Calculated properties

KBiTe2 in R-3m, +1.6% biaxial strain in the (0001) plane | r2SCAN meta-GGA | static εr: 40.2
ordered AlP0.5As0.5 in Pmn21 | DFT (PBEsol) | B0: 79 GPa
CsRbCr2F8 in Pmmn | PBE+U | largest atomic spin magnetic moment: 2.900 μB
Pb3CGe2 in I-4m2 | r²SCAN+rVV10 | electronic DOS in a window of about ±0.2 eV centered on the Fermi energy: 0.262 states/eV per atom
Ti2W2AlC3 in P3m1, +1.5% biaxial strain in the (0001) plane | SCAN | electronic DOS in a window of about ±0.4 eV centered on the Fermi energy: 0.281 states/eV per atom
LiBeAs in P4/nmm, +2.25% biaxial strain in the (110) plane | SevenNet-0 (machine-learned potential) | E_strain: 1.123 meV/atom | mean biaxial stress (tension positive): 0.558 GPa
TlGaSSe in P3m1 | r²SCAN+D3(BJ)-ATM (remark: doubtful: the gap is so narrow that the bands may be inverted) | electron effective mass: 0.07 m₀
BiSbTe3, sheet, +3% biaxial strain in its plane | DFT (PBEsol) | E_strain: 12.05 meV/atom | mean in-plane 2D stress (positive = tensile): 2.006 N/m
zinc-blende ZnS in F-43m, +3% biaxial strain in the (001) plane | r²SCAN+D3(BJ) | E_strain: 9.490 meV/atom | mean biaxial stress (tension positive): 2.647 GPa
Co4HfZrSi4 in C2/m, +2% biaxial strain in the (100) plane, other dimensions held | DFT (PBE) | avg. NN distance rNN: 2.396 Å | shortest Si nearest-neighbour distance: 2.259 Å | distance from Si to its farthest first-shell neighbor: 2.366 Å
KYZr2O6 in P4/mmm | DFT (PBEsol) | density: 4.984 g/cm³ | avg. NN distance rNN: 2.194 Å | unit-cell parameter a: 4.055 Å | lattice parameter c: 8.236 Å | mean Y-site bond distance (CN = 12): 2.715 Å
VCoSi in F-43m, +3% uniaxial strain along [001] | DFT (PBE) (remark: doubtful) | mean electronic dielectric constant ε∞: 28.83
B2 FeRh in Pm-3m | DFT (PBE) | elastic modulus C12: 167.2 GPa | elastic modulus C44: 107.8 GPa | largest atomic spin magnetic moment: 3.171 μB | polycrystalline Poisson's ratio ν (Hill average): 0.328 | longitudinal sound velocity vl (polycrystalline): 5.574 km s⁻¹ | transverse wave speed cT in a polycrystalline solid: 2.821 km s⁻¹; vs experiment: ordered moment 3.2 μB (CsCl type, for Fe, ferromagnetic phase, neutron diffraction)
LaLuO3 in P3m1, -1.2% biaxial strain in the (0001) plane | DFT (PBE) | mean atomic volume: 14.6 Å³/atom
GeS2 (germanium disulfide) in Ibam, -1.2% biaxial strain in the (001) plane | SCAN | reciprocal of the direction-averaged inverse hole effective mass: 1.724 m₀
PtPdTe2Se2 in Pm, -1.2% uniaxial strain along [010] | DFT (PBE) | electronic DOS in a window of about ±0.2 eV centered on the Fermi energy: 0.424 states/eV per atom
ordered Sn0.25Ge0.75Te in C2/m, -3.6% uniaxial strain along [100] | r2SCAN meta-GGA | unit-cell parameter a: 13.72 Å | unit-cell parameter b: 4.345 Å | lattice parameter c: 7.535 Å | density: 6.368 g/cm³ | avg. NN distance rNN: 2.958 Å | shortest Ge nearest-neighbour distance: 2.914 Å
GaAl3P2Sb2 in P-4m2 | SevenNet-l3i5 (machine-learned potential) (remark: without LO-TO splitting) | highest-frequency Γ mode without LO–TO splitting: 370 cm⁻¹
L10 FeNi in P4/mmm, -1% uniaxial strain along [110] | DFT (PBEsol) | average lateral strain: 0.381 %
B2 AuZn in Pm-3m | PET-OMat-S (machine-learned potential) | mean atomic volume: 16.2 Å³/atom; vs experiment: volume 16.23 Å³/atom (diffraction)
InS, sheet, +2.4% uniaxial strain along a shortest lattice vector, other dimensions held | DFT (PBEsol) | E_strain: 3.467 meV/atom | in-plane uniaxial stress (+ tensile, − compressive): 1.470 N/m
Ti3MoCN in Imm2, +3% uniaxial strain along [010] | DFT (PBEsol) | mean atomic volume: 12.8 Å³/atom
WCrO6 in P4/mmm, on the lattice of WMoO6 | DFT (PBEsol) | avg. NN distance rNN: 1.881 Å | mean Cr-site bond distance (CN = 6): 1.882 Å
PbCdSe2 in P3m1, at 2 GPa | DFT (PBE) | electron effective mass: 0.35 m₀